| crystal | symmetry | case | method | remark | result | measured |
|---|---|---|---|---|---|---|
| Ti₂MoNbC₄ | P4mm, #99 | - | DFT-PBEsol | - | atomic volume 10.2 Å³ per atom | - |
| HfZrV₁₀ | C2/m, #12 | - | HISS | - | computed Eg 0.00 eV | - |
| CsGeSbBr6 | P312 | - | DFT-PBEsol | - | atomic volume 39.9 Å³ per atom | - |
| BaTiP₂O₈ | P-3m1, #164 | - | SOGGA11 | without LO-TO splitting | maximum zone-center phonon frequency (no LO-TO splitting) 1150 cm^-1 | - |
| Mg2Hg2SeTe3 | P3m1 | - | DFT-HSE06 | - | atomic volume 33.1 Å³ per atom | - |
| K₄CaSnSe₂Te₂ | Pm, #6 | - | mBEEF | - | computed Eg 1.30 eV | - |
| Zn₆S₃Se₂Te | P31m, #157 | - | Stillinger-Weber (force field) | - | lowest zone-centre optic mode frequency (negative when imaginary) 92.45 cm^-1 | - |
| LuWO4 | Cmmm | - | DFT-PBEsol | - | G_Hill 74.70 GPa; E_VRH 199.4 GPa; Poisson's ratio (Hill) 0.335; vL (polycrystal) 5.654 km/s; speed of sound (shear waves, polycrystal) 2.818 km/s; Debye temperature from elastic constants 406.3 K | - |
| NiRhF6 | R-3 | - | DFT-PBEsol | without LO-TO splitting | maximum zone-center phonon frequency (no LO-TO splitting) 559 cm^-1 | - |
| Pb₅Au₂O₈ | I4/mmm, #139 | lattice parameters set to Ba₅Au₂O₈ values | MACE-MPA-0 (machine-learned potential) | - | lowest zone-centre optic mode frequency (negative when imaginary) -58.48 cm^-1 | - |
| PdTeSe | Pmn2₁, #31 | - | DFT (LDA) | - | atomic volume 22.0 Å³ per atom | - |
| NbPt | Pmma | - | mBEEF | - | DOS near EF (about ±0.4 eV) 0.797 states/eV per atom | - |
| NaAuCdSiS₂Se₂ | P1, #1 | - | DFT-HSE06 | - | computed lowest direct band-gap energy E_dir 2.819 eV | - |
| Y₂ZrIn₂ | Immm, #71 | - | DFT-PBEsol | - | vL (polycrystal) 4.272 km/s; speed of sound (shear waves, polycrystal) 2.331 km/s; Debye temperature from elastic constants 260.4 K | - |
| La₂O₂Se | P-3m1, #164 | external pressure of 1 GPa | HSEsol | - | atomic volume 19.9 Å³ per atom | La2O2Se (P-3m1) at ambient pressure: volume = 20.44 Å³/atom (diffraction) |
| BaInSb | P3m1, #156 | - | DFT-PBEsol | doubtful | static k value 31.6 | - |
| HfRhCuSi₂ | I-4m2, #119 | - | MACE-MPA-0 (machine-learned potential) | - | elastic modulus C44 69.54 GPa; Poisson's ratio (Hill) 0.329; vL (polycrystal) 5.325 km/s; speed of sound (shear waves, polycrystal) 2.691 km/s; Debye temperature from elastic constants 366.8 K | - |
| In₃BSbAs₃ | R3m, #160 | - | PET-OMat-S (machine-learned potential) | - | bulk modulus K 54 GPa | - |
| MnP-type NiSi | Pnma, #62 | (100) biaxial strain, ε = +2% | DFT-r2SCAN | - | lowest zone-centre optic mode frequency (negative when imaginary) 148.6 cm^-1 | - |
| MoWO₄ | P-42₁m, #113 | - | DFT-r2SCAN | - | computed Eg 0.00 eV | - |
| NaLiNi₂O₄ | P-1, #2 | - | DFT-r2SCAN | - | highest zone-center phonon frequency of the computed cell 612.1 cm^-1; largest single-site spin moment (m_max) 0.883 μ_B; formation energy referenced to the P21/c phases of NaNiO₂ and LiNiO₂ 18.31 meV atom⁻¹ | - |
| HfZrO₄ | Pc, #7 | (001) biaxial strain, ε = -1% | DFT-PBEsol | - | atomic volume 11.0 Å³ per atom | - |
| NbIrPb | F-43m, #216 | - | DFT-HSE06 | - | computed lowest direct band-gap energy E_dir 1.944 eV; reciprocal of the direction-averaged inverse hole effective mass 0.649 mₑ | - |
| Ru₂GaP | P4/mmm, #123 | - | DFT-r2SCAN | - | mass per unit volume 9.761 g cm⁻³; mean NN distance 2.528 angstrom; a 2.926 angstrom; c lattice constant 6.016 angstrom; average distance from the Ga site to its 14 nearest neighbors 2.765 angstrom | - |